formula & symmetry & case & theory & remark & V/N [Å³/atom] & experimental value \\
\hline
AgCo2Ru & P3m1 & - & PBE & - & 13.4 & - \\
Mo3S8W & P-6m2 & - & rVV10 & - & 18.5 & - \\
La2AlAs3 & P-6m2 & at 2 GPa & PBEsol & - & 24.7 & - \\
CoO3RbTl2 & Pmmn & - & PBE+U & - & 24.6 & - \\
HgZn3S2Te2 & P3m1 & -1.5% biaxial strain in the (0001) plane & PBEsol & - & 24.4 & - \\
TaW3Mo2N6 & P3m1 & -1.6% biaxial strain in the (0001) plane & PBEsol & - & 9.9 & - \\
AlAs5BiGa5 & P3m1 & - & optB88-vdW & - & 25.6 & - \\
silicon(IV) oxide & I4/mmm & - & PBEsol & - & 17.7 & SiO2 (P3121): volume = 12.58 Å³/atom (diffraction) \\
2H-tungsten(IV) selenide & P6_3/mmc & under biaxial strain of -1.2% in the (0001) plane & r²SCAN+D3(BJ)-ATM & - & 20.4 & unstrained WSe2 (P63/mmc): volume = 20.26 Å³/atom (diffraction) \\
GaGeSbTe4 & I-4m2 & - & PBE & - & 30.7 & - \\
ditungsten nitride & P-31m & under biaxial strain of -2% in the (0001) plane & PET-OMat-S (machine-learned potential) & - & 12.3 & - \\
SrTiO3 & R3m & - & LDA & doubtful & 11.5 & SrTiO3 (Pm-3m): volume = 11.91 Å³/atom (diffraction) \\
hcp Ir & P63/mmc & - & LDA & - & 14.0 & Ir (Fm-3m): volume = 14.15 Å³/atom (diffraction) \\
cubic gallium(III) antimonide & - & under biaxial strain of -1% in the (001) plane & RPBE+D3 & - & 29.3 & - \\
Mg2SSe & P4/mmm & [110] axis strained uniaxially by -0.75% & PBE & - & 19.8 & - \\
NaNbS2 & P6_3/mmc & under biaxial strain of -0.75% in the (0001) plane & PBE & - & 17.8 & unstrained NaNbS2 (P63/mmc): volume = 17.81 Å³/atom (diffraction) \\
Lu3Al5VO14 & P321 & - & PBE+U & - & 11.2 & - \\
NaPb3 & Pm-3m & - & SCAN & - & 28.6 & volume = 28.93 Å³/atom (diffraction) \\
Ir3LaSi2 & P6/mmm & - & PBE & - & 17.0 & - \\
AlN4Sc3 & P4/mmm & - & PBEsol & - & 10.5 & - \\
cubic perovskite caesium lead fluoride & - & - & PBE+SOC & - & 23.0 & volume = 21.77 Å³/atom (diffraction) \\
Y3ScCu4 & Im-3m & -1% biaxial strain in the (111) plane & SevenNet-0 (machine-learned potential) & - & 19.9 & - \\
In3Al & P-6m2 & - & PBE & - & 24.7 & - \\
rutile GeO2 & P42/mnm & - & r²SCAN & - & 9.3 & volume = 9.26 Å³/atom (diffraction) \\